First-principles data

HfTiZr₂N₄ (I4/mmm); GGA-PBEsol; density 8.639 g/cm³; mean distance to the nearest neighbour 2.229 Å; lattice constant a 4.474 Å; lattice constant c 8.929 Å; mean distance from the Hf site to its 6 nearest neighbours 2.239 Å
Mg2Zn2SSe3 (R3m); MACE-MPA-0 (machine-learned potential); lowest optical phonon at the zone centre (negative if imaginary) 42.40 cm⁻¹
SrThBr6 (R-3), +2% biaxial strain in the (0001) plane; GGA-PBEsol; energy relative to the unstrained cell 1.166 meV/atom; mean in-plane stress, positive in tension 0.235 GPa
LaCsTe₂ (R3̄m); PET-MAD-S 1.6 (machine-learned potential) (remark: without LO-TO splitting); highest zone-center phonon frequency 123 cm-1
Sc₂TeS (R3m), (112̄0)-plane biaxial strain: +1%; GGA-PBEsol (remark: doubtful: the average over energy may be far from the value at the Fermi level itself, and can even change the other way); density of states within about 0.2 eV of the Fermi level 0.217 states/eV per atom
SnAgZr (F4̄3m); GGA-PBEsol (remark: without LO-TO splitting); highest zone-center phonon frequency 180 cm-1
NaBTiO₄ (I4̄); EV93; computed smallest direct gap 4.383 eV
W2NbMo (P-1); HSE; volume 16 Å³/atom
CoTaSi (F4̄3m); M06-SX; computed band gap 2.0 eV
Ba2SrCaSe4 (P2/m); PET-MAD-S 1.6+D3(BJ) (machine-learned potential); shear modulus (Hill average) 28.81 GPa; Young's modulus (Hill average) 71.25 GPa; Poisson's ratio (Hill average) 0.237; longitudinal speed of sound in a polycrystal 4.218 km/s; transverse speed of sound in a polycrystal 2.477 km/s; elastic Debye temperature 258.2 K
GaAlBaSe₄ (Ama2), +1.5% strain applied along the [001] axis; HSE; computed smallest direct gap 3.502 eV
CuSrO₂ (Cmmm); HSE; volume 13 Å³/atom
BiAg₅Ba₂Se₃S₃ (Cm); BEEF-vdW; volume 26 Å³/atom
Al₂NbHf₃C₂ (P3m1); r²SCAN; phonon-limited resistivity at 300 K 26 μΩ cm
Rh₂CaGeP (I4mm); optB88-vdW; volume 17 Å³/atom
PbZnAuCuSe₄ (I4̄); PET-MAD-S 1.6 (machine-learned potential); formation energy -0.3 eV/atom
LaPO₃ (R3m); GGA-PBEsol; elastic constant C44 18.65 GPa
Al₂Ga₂In₃As₇ (R3m); PET-OMat-S+D3(BJ) (machine-learned potential); shear modulus (Hill average) 29.88 GPa; Young's modulus (Hill average) 77.15 GPa; elastic constant C11 106.3 GPa; elastic constant C12 41.29 GPa; elastic constant C13 34.45 GPa; elastic constant C33 120.9 GPa
GaSeBr (P2₁/m); SevenNet-0+D3(BJ) (machine-learned potential) (remark: doubtful: it relaxed to a cell whose proportions differ from the given one's by over 8%); bulk modulus 15 GPa
orthorhombic Cu₂GeSe₃, (010)-plane biaxial strain: +0.5%; PET-OMat-S (machine-learned potential); lowest optical phonon at the zone centre (negative if imaginary) 53.33 cm⁻¹
Mg2HgZn2Te5 (R3m), +4.5% shear strain between [0001] and [11-20]; PET-OMAD-S (machine-learned potential); energy relative to the unstrained cell 2.247 meV/atom; shear stress 0.523 GPa
Mg₂SiSe₄ (I4̄2m); PBEsol+D3 (remark: doubtful: it relaxed to a cell whose proportions differ from the given one's by over 8%); volume 25 Å³/atom
InPt₂Ta₂ (I4/mmm); GGA-PBEsol; lowest optical phonon at the zone centre (negative if imaginary) 64.31 cm⁻¹
TiTa₅CN₅ (P3m1); GGA-PBEsol; elastic constant C33 836.0 GPa; elastic constant C44 190.2 GPa; Poisson's ratio (Hill average) 0.227; longitudinal speed of sound in a polycrystal 6.820 km/s; transverse speed of sound in a polycrystal 4.052 km/s; elastic Debye temperature 608.8 K
Au3Cu (Pm-3m), +3.6% shear strain between [110] and [001]; MS2 (remark: doubtful: the k-mesh, or the interpolation on it, may be too coarse); density of states within about 0.2 eV of the Fermi level 0.296 states/eV per atom; mean Fermi velocity 8.659 10⁵ m/s
Hg3Zn5S7Se (P3m1); GGA-PBEsol; mean electron effective mass 0.07 m_e
RuMgO₄F (C2/m); r²SCAN; lowest optical phonon at the zone centre (negative if imaginary) -65.57 cm⁻¹
AlZn₃La₂ (Cm); PET-OMAD-S (machine-learned potential); shear modulus (Hill average) 26.71 GPa; Young's modulus (Hill average) 69.11 GPa; Poisson's ratio (Hill average) 0.294; longitudinal speed of sound in a polycrystal 3.697 km/s; transverse speed of sound in a polycrystal 1.998 km/s; elastic Debye temperature 241.7 K
SnRh₅ (R32); r²SCAN; formation energy -0.1 eV/atom
hexagonal Gd2O3 (P-3m1); MACE-MPA-0 (machine-learned potential) (remark: without LO-TO splitting); highest zone-center phonon frequency 451 cm-1; vs lab value: Gd2O3 (Ia-3): highest zone-centre phonon = 569 cm⁻¹ (powder, Raman)
antiperovskite Co₄N, (111)-plane biaxial strain: -3%; r²SCAN (remark: without LO-TO splitting); highest zone-center phonon frequency 721 cm-1
Ga₂NaRbSi₂ (P4mm), lattice parameters set to RbNaAl₂Si₂ values; r²SCAN; mean distance to the nearest neighbour 2.796 Å; mean distance from the Ga site to its 4 nearest neighbours 2.582 Å